First-principles data

Zn2CdMgTe4 [R3m], carriers: both by HSE06 hybrid DFT => smallest HSE06 direct gap between the first and second conduction bands near the band edge (up to 5 eV) 0.60 eV, m_h* in the lightest direction (HSE06) 0.28 mₑ, HSE06-calculated hole mass m_h along the highest-mass direction 15.7 mₑ, assured HSE06 hole DOS effective mass 0.61 mₑ, p-type Fermi surface complexity factor calculated with the HSE06 hybrid functional 1.8, assured p-type complexity factor at the HSE06 level 1.8
SrO2 [C2/c] by HSE06 hybrid DFT => theoretical VBM–CBM gap 5.20 eV
Ag4Li2Te3 [P21/c] by r²SCAN+D4 => mass per unit volume 6.90 g cm⁻³, formation energy with respect to competing phases 66 meV atom⁻¹
LuYAl6 [P4/mmm], spin-orbit: if heavy by the bands' velocities (r²SCAN, with PBEsol's spin-orbit correction) => plasma energy ħω_p calculated with r2SCAN, including any SOC shift 5.97 eV
Tc7N [R-3] by r2SCAN meta-GGA => bulk modulus 323 GPa
Ga3Hg2Cu3Ge4Te16 [P-4] by Boltzmann equation in r²SCAN => r2SCAN BTE coherent share of κ_lat at 300 K 7.23 %, lattice thermal conductivity anisotropy ratio κ_max/κ_min at 300 K (BTE, r2SCAN) 1.40, κ_lat along the lowest-conductivity axis (T = 300 K, BTE, r²SCAN) 1.02 W m⁻¹ K⁻¹, average relative linewidth ⟨Γ/ω⟩ at 300 K from the r2SCAN phonon Boltzmann equation 2.02 %, BTE-calculated mean phonon thermal conductivity κ_ph at 300 K using the r²SCAN functional 1.29 W m⁻¹ K⁻¹
Ni4FeGd [P6/mmm] by r2SCAN meta-GGA => largest site-resolved magnetic moment 7.17 μB, μ_0M_s 0.40 T, magnitude of the spin polarisation P at the Fermi energy 56 %, magnetic energy difference ΔE = E_other − E_FM (lowest-energy other order) -47 meV per magnetic atom
SrCaGa4 [P6/mmm] by G₀W₀@r²SCAN => G0W0 electron lifetime at 2 eV 5.1 fs, G₀W₀ IMFP for 2 eV electrons 3.5 nm, G₀W₀ IMFP for 5 eV electrons 0.9 nm, G0W0 hole lifetime at 2 eV 2.4 fs, hot-hole inelastic mean free path λ_h at 2 eV from one-shot GW 1.8 nm
Be3TeSe2 [Imm2] by r²SCAN+rVV10 => modulus of elasticity in shear 52 GPa, elastic modulus 125 GPa
Ta2C [R-3m], (10-17)-oriented surface by r²SCAN+D4 => surface energy 2.93 J m⁻²
SbTeBr [Pnma] by r2SCAN meta-GGA => ε_elec from r2SCAN 9.14
BiInNi2Zr2 [I-42d], temperature: 900, bands: hse06, carriers: electrons, doping: 19 by AMSET without the carriers' screening of phonons (r²SCAN's bands fitted to HSE06's, with spin-orbit coupling) => Seebeck coefficient calculated with AMSET at 900 K and an electron concentration of 10¹⁹ cm⁻³ -259 μV K⁻¹, AMSET power factor at 900 K and optimal electron doping 105.3 μW/(cm K²), AMSET-calculated best-axis power factor (PF) at 900 K, maximized over electron concentration 113.4 μW/(cm K²), AMSET peak σS² along the most favourable axis divided by σS² along the least favourable axis at equal n-type doping and 900 K 1.3, zT_max (n-type, 900 K, assumed κ_lat) 2.25
α-Pt2Si by r2SCAN meta-GGA => ΔH_f -0.77 eV per atom [measured: formation enthalpy -190 kJ/mol (298.15 K, calorimetry)]
WVO5 [P-1] by r²SCAN+U (remark: without LO-TO splitting) => highest-frequency Γ mode without LO–TO splitting 962 cm^-1
AgUS3 [C2/m] by r²SCAN with independent particles and HSE06's gap => polarization anisotropy of the absorption onset 0.18 eV, IPA optical dielectric constant 8.48, theoretical maximum solar cell efficiency for a film 30 nm thick 17.8 %, linear absorption coefficient at a wavelength of 589 nm 25.54 per μm
W2SrO7 [P21/c], temperature: 300 by Boltzmann equation in PET-MAD, on a structure that the potential relaxed and DFT didn't => average phonon thermal conductivity at 300 K from Boltzmann transport with an ML potential 0.95 W m⁻¹ K⁻¹, phonon ⟨Γ/ω⟩ at 300 K (MLIP, BTE) 4.66 %, ratio of coherences' conductivity κ_C to total lattice thermal conductivity at 300 K (Boltzmann equation, machine-learned force field) 48.08 %
AuZnCuSiTe4 [I-4], temperature: 600, bands: hse06, carriers: electrons, doping: 19 by perturbation theory (r²SCAN) => optical dielectric constant (AMSET input) 12.4
Ti3MnCl8 [P-3m1] by r²SCAN+U+rVV10 => modulus of elasticity in shear 12 GPa, elastic modulus 31 GPa
ordered Mg0.8Cd0.2S [I-4m2] by r2SCAN meta-GGA => magnetization M 0.00 Bohr magnetons per atom
SrBaB4C4 [I422], carriers: electrons by PBEsol, with HSE06's band energies => acoustic-phonon resistivity share ρ_ac/ρ for electrons (nearest 5%) 10 %, n-type density-of-states effective mass from HSE06 bands 1.15 mₑ
Nb12GaGe3 [Fm-3] by r2SCAN meta-GGA => theoretical VBM–CBM gap 0.00 eV
GaCo6P2 [P-62m] by r2SCAN meta-GGA => ΔH_f -0.17 eV per atom
ZnCu2Ni [I4/mmm], spin-orbit: if heavy by phonons alone in r²SCAN, at 300 K => ρ_ph(300 K) 3.72 micro-ohm cm, conduction-electron mean free path at 300 K calculated with r2SCAN plus any correction for spin-orbit interaction 20.8 nm
La3ThSi8 [P6/mmm] by r2SCAN meta-GGA => mass per unit volume 5.66 g cm⁻³, E_coh 5.24 eV per atom, DOS(E_F) 0.646 per eV per atom
AlLa2Br3 [P-3m1] by r2SCAN meta-GGA => modulus of elasticity in shear 9 GPa, elastic modulus 23 GPa
Sn2AgLiSi3As6 [I222] by r²SCAN+rVV10 => modulus of elasticity in shear 28 GPa, elastic modulus 67 GPa
Si3P4 [C2/m] by HSE06 hybrid DFT => theoretical smallest valence-to-conduction band separation at the same k-point 1.36 eV
Re2WC [P-6m2] by r2SCAN meta-GGA => ΔH_f 0.12 eV per atom
Be2GeTe3 [R3m] by HSE06 hybrid DFT => theoretical VBM–CBM gap 1.10 eV
BeZnTe2 [I-42d] by G0W0 with spin-orbit coupling => theoretical VBM–CBM gap 2.91 eV
Cr4AlNaO8 [F-43m] by r²SCAN+U => theoretical VBM–CBM gap 2.95 eV
CuRhSi [Pnma], (1 0 0)-oriented surface by r2SCAN meta-GGA => surface energy 1.26 J m⁻²